First-principles data

PBEsol predicts that CdSnF4 (C2/c) has a bulk elastic modulus of 45 GPa.
r²SCAN predicts that Ti3O (Cmmm) has a shear modulus μ of 102 GPa and an elastic modulus of 251 GPa.
r²SCAN gives the Ti-Mo compound TiMo₂ (Cmmm, #65) a shear modulus μ of 45 GPa and an elastic modulus of 125 GPa.
r²SCAN predicts that the Fe-Pd-Al compound Fe₁₀Pd₁₇Al₃ (Cmm2, #35) has a ΔEf of -0.30 eV per atom.
r²SCAN predicts that the yttrium aluminum nitride Y₄AlN₃ (P6₃/mmc, #194) has a γ (most stable face and termination) of 1.64 J m-2 and an electron work function for the energetically most favorable surface orientation and termination of 4.28 eV.
r2SCAN0 gives BaPd7ClF15 (Pm) a ΔEf of -1.89 eV per atom.
r²SCAN predicts that Hf₈ON₂ (C2/m, #12) has a ρ of 13.28 g/cc, a decomposition energy ΔEd (compound minus competing phases) of 31 meV per atom, an E_coh of 7.02 eV per atom and an electronic density of states at the Fermi level N(EF) of 0.43 per eV per atom.
r²SCAN predicts that RbK₂SeF (Pna2₁, #33) has an atomic volume of 28.3 Å³/atom.
r2SCAN+rVV10 predicts that a (1 0 0) slab of Nd₆CuW₂O₁₃Cl₅ (P1̄, #2) (remark: 4f levels left out) has an IP of 4.92 eV.
r²SCAN gives a (0 0 1) slab of Rb-Pt-In-Ga compound RbPt₃In₅Ga (Pmmn, #59) a surface formation energy of 0.07 J m-2.
r²SCAN predicts that Zr3In2C2Bi2 (R-3m) has a ΔEf of -0.58 eV per atom.
HSE06 gives Cu₂BeSiSe₂S₂ (Pc, #7) a computed E_gap of 3.03 eV.
r2SCAN+rVV10 gives the rhodium arsenide RhAs (Pnma, #62) an atomic volume of 15.4 Å³/atom. In the lab, RhAs (Pnma) shows a volume of 15.09 Å³/atom (diffraction).
HSE06 gives the calcium lead oxide Ca₃PbO (P6₃/mmc, #194) an atomic volume of 23.7 Å³/atom. In the lab, Ca3PbO (Pm-3m) shows a volume of 22.77 Å³/atom (diffraction).
r²SCAN gives the (21-31) surface of Ni2Sn (P63/mmc) (no spin) a surface formation energy of 1.35 J m-2.
r2SCAN+rVV10 gives a (1 1 4) slab of lead cadmium iodide PbCdI₄ (I4₁/a, #88) a surface formation energy of 0.23 J m-2.
r2SCAN+rVV10 gives the bismuth indium selenide BiInSe₃ (P321, #150) a ΔEf of -0.54 eV per atom.
the study of a defect (r2SCAN, against HSE06's band edges) predicts that an In-for-Cd substitution in LiCu₄Cd₁₀Ga₅S₂₀ (P2, #3) has a formation energy of the defect with the Fermi level at mid-gap, under growth conditions that favour it of -1.14 eV.
HSE06 predicts that InSeCl (P2₁/c, #14) has a computed minimum direct band gap of 2.90 eV.
PBEsol gives the lanthanum aluminum nitride LaAl₂N₃ (Cmc2₁, #36) an atomic volume of 13.1 Å³/atom.
r²SCAN predicts that the (110) surface of Cu2SiSe3 (Cc) has a surface formation energy of 0.39 J m-2.
r²SCAN predicts that the titanium gallium oxide Ti₂GaO (P6₃/mmc, #194) has a shear modulus μ of 91 GPa and an elastic modulus of 230 GPa.
G0W0 with spin-orbit coupling gives SnO2 (Pbcn) a computed E_gap of 3.59 eV. In experiments on SnO2 (rutile, P42/mnm), the band gap is 3.5 eV.
r²SCAN predicts that a (0 0 1) slab of K₂Ta₂MoTeO₁₂ (C2, #5) (remark: may be polar) has a surface formation energy of 1.01 J m-2.
r2SCAN+rVV10 predicts that the Sr-Pd-Sn compound SrPd₄Sn₁₂ (Im3̄, #204) has a ΔEf of -0.35 eV per atom.
RPBE predicts that a (0 0 1) slab of CsRbAg₂PdTe₃ (P2₁/m, #11) has a RPBE molecular adsorption energy of O₂ of -0.23 eV.
r²SCAN gives HfZr2CTe (Cmcm) a ρ of 8.90 g/cc, a decomposition energy ΔEd (compound minus competing phases) of 29 meV per atom, an E_coh of 6.40 eV per atom and an electronic density of states at the Fermi level N(EF) of 0.30 per eV per atom.
r²SCAN predicts that the magnesium zinc sulfide MgZnS₂ (P4̄m2, #115) has a ρ of 3.03 g/cc, a decomposition energy ΔEd (compound minus competing phases) of 31 meV per atom and an E_coh of 3.57 eV per atom.
optB86b-vdW predicts that the sodium lithium magnesium telluride NaLi₅MgTe₄ (Pmmn, #59) has a ρ of 3.36 g/cc and a decomposition energy ΔEd (compound minus competing phases) of 48 meV per atom.
HSE06 predicts that a neutral O-site vacancy in Gd₂Ge₂O₇ (C2/m, #12) (O-rich) has a formation energy of 3.75 eV.
r2SCAN+U predicts that Y₇HfW₇SiO₃₂ (P1, #1) has a ρ of 7.33 g/cc and a decomposition energy ΔEd (compound minus competing phases) of 133 meV per atom.
HSE06 predicts that K2MgSnO4 (P2/c) has a computed E_gap of 4.56 eV.